Computed values

| Formula | Symmetry | System | Theory | Remark | Result | experimental value |
|---|---|---|---|---|---|---|
| Cs4PBr | R-3m | neutral Cs vacancy (next to 1 Br, 6 Cs and 3 P), 24-atom cell, from the pure elements | SCAN | doubtful: it includes the strain energy of another functional's geometry | formation enthalpy 1.31 eV | - |
| CdGeO3 | R-3c | Ga substituting for Ge, 1 in 8 | r2SCAN meta-GGA | - | theoretical largest E_g near the Fermi energy 1.958 eV; theoretical energy of the lowest unoccupied state relative to the highest occupied state 0.000 eV | - |
| SrCu2Ga | R-3m | (11-20) surface plane, 6.4 Å thick | revPBE+D3(BJ) | - | density of electronic states g(E) within roughly 0.2 eV on either side of the Fermi level 0.636 states/eV per atom | - |
| Hf3TiO8 | P-43m | neutral O vacancy (3-fold site), 24-atom cell, from the pure elements | GGA-PBE | doubtful: it includes the strain energy of another functional's geometry | formation enthalpy 5.85 eV | - |
| Sc6GaAlC2 | P4/mmm | neutral Ga interstitial, 30-atom cell, from the pure elements | SevenNet-l3i5 (machine-learned potential) | - | formation enthalpy 1.55 eV | - |
| Cu2O | Pn-3m | (111) surface, 7.3 Å film | GGA-PBE | - | ionization potential (IP) 4.88 eV | ionisation energy 5.78 eV ((111) face, 90 K, 6 eV laser photoemission) |
| HfSSe | C2/m | 2D form, 1 layer thick | HSE06@PBE | - | ionization potential (IP) 6.19 eV | - |
| In3Ga2P4As | Imm2 | (010) surface, 8.1 Å film | PET-OMAD-S+D3(BJ) (machine-learned potential) | - | surface energy σ 0.97 J m⁻² | - |
| Co2Pt3Ni | C2/m | (100) surface plane, 19.6 Å thick | SevenNet-0 (machine-learned potential) | - | surface energy σ 1.50 J m⁻² | - |
| VSnS2Se2 | Pm | - | PBE+D3(BJ) | - | magnetic moment 0.12 μB per atom | - |
| MoN | P3m1 | P_N, sublattice concentration 1/18 | GGA-PBE | - | ΔE_sub 0.86 eV | - |
| Hf2TiSiO8 | Imm2 | - | GGA-PBE | doubtful: it includes the strain energy of another functional's geometry | ΔH_f -3.11 eV atom⁻¹ | - |
| AuCu | - | (110) film, about 10 Å thick, with Ga for the outermost Au | GGA-PBE | - | work function Φ 4.36 eV | - |
| Cu2ZnSnSe4 | I-42m | V substituting for Sn, 1 in 4 | GGA-PBE | - | cell length a 5.739 Å; cell parameter along the c axis 11.42 Å; doped-site bond distance d_avg, averaged over the 4 nearest neighbours 2.404 Å; change in average atomic volume -2.097 % | - |
| ordered AgBr0.5I0.5 | R3m | - | GGA-PBEsol | - | average volume per atom 31.2 Å³/atom | - |
| GeSi3C3Sn | P3m1 | N_C (next to 3 Si and 1 Sn), dopant: N, 16.7% | r2SCAN meta-GGA | - | cell length a 3.406 Å; cell parameter along the c axis 11.31 Å; doped-site bond distance d_avg, averaged over the 4 nearest neighbours 2.060 Å; change in average atomic volume 0.809 % | - |
| TiTa2Nb2N5 | I4/mmm | neutral V_N (next to 2 Ta and 4 Ti), 50-atom simulation cell, with respect to the elemental phases | r2SCAN meta-GGA | doubtful: it includes the strain energy of another functional's geometry | formation enthalpy 2.43 eV | - |
| BeO | P42/mnm | neutral V_O, 32-atom supercell | GGA-PBEsol | - | theoretical largest E_g near the Fermi energy 4.484 eV; theoretical energy of the lowest unoccupied state relative to the highest occupied state 4.484 eV | undoped BeO (P63mc): band gap 10.6 eV |
| BiTeI | P63mc | sheet, 2 layers | PBEsol+D3 | doubtful | ionization potential (IP) 5.01 eV | - |
| alpha-MoO3 | Pnma | - | DFT-LDA | doubtful: it includes the strain energy of another functional's geometry | ΔH_f -2.07 eV atom⁻¹ | formation enthalpy -745.2 kJ/mol (molybdite, 298 K) |
| Mo3Ge2Si4 | C2/m | (001) surface plane, 12.4 Å thick | GGA-PBE | - | theoretical band gap 0.00 eV | - |
| LaYO3 | P21/m | (010) surface plane, 7.5 Å thick | vdW-DF-C09 | - | ionization potential (IP) 4.17 eV | - |
| Hf2AsO2Cl | P21 | - | MACE-MPA-0+D3(BJ) (machine-learned potential) | - | arithmetic mean of the Voigt and Reuss shear moduli 45.05 GPa; Hill-averaged Young's modulus 120.6 GPa; ν (Hill average) 0.338; longitudinal sound speed in the polycrystalline material 4.568 km/s; polycrystalline transverse sound velocity 2.260 km/s; Debye temperature from elastic constants 301.8 K | - |
| Ti2Pt2GeSi | R3m | (11-20) surface plane, 4.2 Å thick | r2SCANh | doubtful: the step to a band edge, which was taken from another method's bands, may not hold here | electron affinity χ 3.83 eV | - |